CoRh2TiO6 (space group R3, rhombohedral) was studied in r2SCAN+U, where its magnetic moment at the Co site equals 2.54 μB.
Within r²SCAN, Fe2Pd8Sn (space group C2/m, monoclinic) is found to have a magnetic moment at the Fe site of 3.50 μB.
Within r²SCAN, Gd3Al4CmO12 (space group Pm, monoclinic) is found to have a Cm magnetic moment of -6.40 μB.
Within r2SCAN+rVV10, Cs2Cu2CrTe4 (space group C2/m, monoclinic) is found to have a magnetic moment at the Cr site of 3.20 μB.
K3EuSb2O6 (space group P-3m1) was studied in r²SCAN, where its magnetic moment at the Eu site equals 5.96 μB.
FeRhF6 (space group R-3) was studied in r2SCAN+U, where its magnetic moment at the Fe site equals 4.06 μB, its magnetic moment at the Rh site equals 0.08 μB and its magnetic moment at the F site equals 0.08 μB.
NaUBrCl4 (space group C2/m) was studied in r2SCAN+U, where its magnetic moment at the U site equals 1.86 μB.
Within r2SCAN+rVV10, AgPu2S4 (space group Fd-3m, cubic) is found to have a magnetic moment at the Pu site of 4.38 μB and a magnetic moment at the S site of -0.10 μB.
Within r2SCAN+U+rVV10, AgNiF2 (space group R-3m, rhombohedral) is found to have a magnetic moment at the Ni site of 1.73 μB and a magnetic moment at the F site of 0.10 μB.
PaFeCoH6 (space group P-6m2, hexagonal) was studied in r²SCAN, where its magnetic moment at the Pa site equals -0.59 μB, its magnetic moment at the Fe site equals 1.71 μB and its magnetic moment at the Co site equals 0.33 μB.
Sc2Mo (space group C2/m, monoclinic) was studied in r²SCAN, where its magnetic moment at the Mo site equals -0.04 μB.
Within r²SCAN, FeZn5 (space group Cm, monoclinic) is found to have a magnetic moment at the Fe site of 2.61 μB.
CrP2S6 (space group R3, rhombohedral) was studied in r2SCAN+rVV10, where its magnetic moment at the Cr site equals 2.59 μB.
Within r2SCAN+rVV10, C13H11CuN3O2S (space group P-1, triclinic) is found to have a magnetic moment at the Cu site of 0.68 μB.
Within r2SCAN+U, RbPuNbO6 (space group C2, monoclinic) is found to have a magnetic moment at the Pu site of 1.71 μB.
Within r²SCAN, Sc3FeCo8 (space group R3m, rhombohedral) is found to have a magnetic moment at the Fe site of 3.19 μB.
CsIn2NpI6 (space group R3, rhombohedral) was studied in r2SCAN+rVV10, where its magnetic moment at the Np site equals 3.85 μB.
RbInUBr6 (space group P-31c, trigonal) was studied in r2SCAN+U, where its magnetic moment at the U site equals 1.98 μB.
Within r2SCAN+U, FeAm3O6 (space group Cmc21) is found to have a magnetic moment at the Fe site of -3.66 μB.
Within r²SCAN, KEuCuH4 (space group P21/m) is found to have a magnetic moment at the Eu site of 6.70 μB.
Fe3Rh3Pd2 (space group Immm, orthorhombic) was studied in r²SCAN, where its magnetic moment at the Pd site equals 0.39 μB.
Sc5CoPd4 (space group P4/mmm) was studied in r²SCAN, where its magnetic moment at the Co site equals 1.40 μB.
Hf2TaFe5B2 (space group P4/mbm) was studied in r²SCAN, where its magnetic moment at the Hf site equals -0.05 μB.
Ra2CrNpO6 (space group Fm-3m, cubic) was studied in r2SCAN+U, where its magnetic moment at the Cr site equals 2.49 μB and its magnetic moment at the Np site equals -1.81 μB.
NiAsS (space group Pca2_1, orthorhombic) was studied in r²SCAN, where its magnetic moment at the Ni site equals 0.62 μB and its magnetic moment at the S site equals 0.09 μB.
Within r²SCAN, Ba8SrAu4 (space group C2/m) is found to have a magnetic moment at the Sr site of 0.11 μB.
SrGaPuO5 (space group C2/c, monoclinic) was studied in r²SCAN, where its magnetic moment at the Pu site equals 2.71 μB.
Within r2SCAN+rVV10, ScPuBr5 (space group P2_1/m, monoclinic) is found to have a magnetic moment at the Sc site of 0.27 μB and a magnetic moment at the Pu site of 5.21 μB.
Within r²SCAN, MgFe4Rh5 (space group P4/mmm, tetragonal) is found to have a magnetic moment at the Mg site of -0.04 μB.
Within r²SCAN, UPdAs2 (space group P4/nmm, tetragonal) is found to have a magnetic moment at the U site of 1.92 μB and a magnetic moment at the Pd site of -0.26 μB. In experiments on it, the ordered moment is 1.69 μB (for U, 8.7 K, neutron diffraction).
K4CeY3Se8 (space group R-3m) was studied in r2SCAN+rVV10, where its magnetic moment at the Ce site equals 1.01 μB.
Sc3ZrTi (space group Amm2, orthorhombic) was studied in r²SCAN, where its magnetic moment at the Zr site equals 0.18 μB and its magnetic moment at the Ti site equals -0.66 μB.